| formula | space group | case | method | remark | result | lab value |
|---|---|---|---|---|---|---|
| CaC2-type BaO2 | - | - | r2SCAN+D3 | - | low-frequency dielectric constant 13.4 | static permittivity 10.7 (C11, at 2 MHz) |
| portlandite CaH2O2 | - | - | HSEsol | the highest of several in any direction | longitudinal-optical (LO) phonon frequency at the Brillouin zone center 3858 1/cm | - |
| L12 FePd3 | Pm-3m | - | r2SCAN-L | - | V/N 14.7 Å³/atom | - |
| Ag3O4P | P-43n | - | AM05 | - | lattice parameter a 6.003 angstrom | a = 6.004 Å (diffraction structure determination) |
| Hg3AsS4Cl | P63mc | - | revPBE+D3 | - | ΔE_f -0.27 eV/atom | - |
| cubic Cl2Sr | - | - | LAK | - | bulk modulus B_0 42 GPa | bulk modulus 36 GPa (fluorite, 298 K, isothermal, from single-crystal constants, Brillouin scattering elastic constants) |
| A15 AuNb3 | - | - | MS2 | - | lattice parameter a 5.190 angstrom | a = 5.198 Å (diffraction) |
| Ag5CsTe3 | P4_2/mnm | on the r2SCAN+rVV10 structure | r2SCANh | - | calculated E_g^dir 0.64 eV | - |